The (100) surface of Sr2ZrTiO6 (I4/m) (8.5 Å film) was studied in GGA-PBE, where its electron affinity χ equals 3.1 eV. A neutral Mo vacancy in a sheet of MoTe4Br (36-atom cell) was studied in GGA-PBE, where its electron affinity χ equals 4.1 eV. A two-dimensional structure of ordered InTe0.5Se0.5 (#160) (1L) was studied in PBE+D3(BJ) (remark: doubtful), where its electron affinity χ equals 4.4 eV. Within PBE+D4, a (110) film of InP (about 8 Å thick, with As for the outermost P) is found to have an electron affinity χ of 3.8 eV. a (010)-oriented Sr3P4 surface (#43) (8.6 Å thick) was studied in rSCAN, where its electron affinity χ equals 2.1 eV. a (11-20)-oriented potassium lutetium tetrafluoride surface (#166) (7.8 Å thick) was studied in HSE, where its electron affinity χ equals 1.0 eV. a (001)-oriented rock-salt baria surface (11.2 Å thick) was studied in GGA-PBEsol, where its electron affinity χ equals 1.0 eV. Experimentally, BaO (Fm-3m) has an electron affinity of 0.57 eV (powder, quoted from Tsou and Hensley). a (11-20)-oriented Ga3PAs2 surface (#156) (3.9 Å thick) was studied in DFT-LDA, where its electron affinity χ equals 3.8 eV. a (110)-oriented magnesium telluride surface (#225) (8.4 Å thick) was studied in r²SCAN, where its electron affinity χ equals 3.7 eV. Within PBE+D3(BJ), a two-dimensional structure of ordered SnS1.5Se0.5 (#26) (number of layers: 2) (remark: doubtful) is found to have an electron affinity χ of 5.6 eV. a (110)-oriented rock-salt yttrium(III) nitride surface (3.4 Å thick) was studied in DFT-LDA, where its electron affinity χ equals 2.2 eV. Within GGA-PBEsol, a (11-20)-oriented GaBSb2 surface (#160) (8.0 Å thick) is found to have an electron affinity χ of 4.4 eV.